Simulation summary

Q: What does DFT-HSE06 give for monoclinic CdCu2GeSe2S2 (C2)?
A: The calculated min. direct gap is 1.20 eV.

Task: estimate the DFT-HSE06 result for rhombohedral RuScBiKO6 (R3).
Answer: calculated min. direct gap 2.31 eV and density 6.25 g/cm3

Task: estimate the DFT-r2SCAN result for trigonal InAu2LaO4 (P-3c1).
Answer: calculated min. direct gap 0.67 eV

Task: estimate the r2SCAN+rVV10 result for monoclinic Ta2TiO7 (C2/c).
Answer: calculated min. direct gap 2.76 eV

Q: What does DFT-HSE06 give for YbPaO3 (Pnma)?
A: The calculated min. direct gap is 1.84 eV.

Task: estimate the r2SCAN+U result for monoclinic W2O5 (C2/c).
Answer: calculated min. direct gap 0.74 eV

Task: estimate the DFT-r2SCAN result for Ca4AuSb3 (Cc).
Answer: calculated min. direct gap 0.59 eV

Task: estimate the DFT-r2SCAN result for monoclinic RuGaO3 (P2/c).
Answer: calculated min. direct gap 0.67 eV

Task: estimate the DFT-HSE06 result for cubic BN (F-43m).
Answer: calculated min. direct gap 10.61 eV
In the lab, BN (hexagonal (h-BN), P63/mmc) shows a smallest direct gap of 6.45 eV (film, doped, 300 K, photocurrent excitation spectroscopy).

Q: What does DFT-r2SCAN give for cubic GaAuHf (F-43m)?
A: The calculated min. direct gap is 1.15 eV.

Q: What does r2SCAN+U give for hexagonal Fe3Mg2SbO9 (P63/mcm)?
A: The calculated min. direct gap is 2.07 eV.

Q: What does DFT-HSE06 give for cubic SmRb3Sb2 (Ia-3) (remark: 4f levels left out)?
A: The calculated min. direct gap is 1.80 eV.

Q: What does DFT-r2SCAN give for triclinic PbNaCs4NS3 (P1)?
A: The calculated min. direct gap is 1.30 eV.

Task: estimate the DFT-HSE06 result for rhombohedral AlFe3O6 (R3).
Answer: calculated min. direct gap 3.47 eV

Task: estimate the r2SCAN+rVV10 result for trigonal VScCoS4 (P3).
Answer: calculated min. direct gap 0.09 eV

Q: What does DFT-HSE06 give for tetragonal Cd2SeI2 (I-4m2)?
A: The calculated min. direct gap is 2.51 eV and the calculated band gap with SOC is 2.23 eV.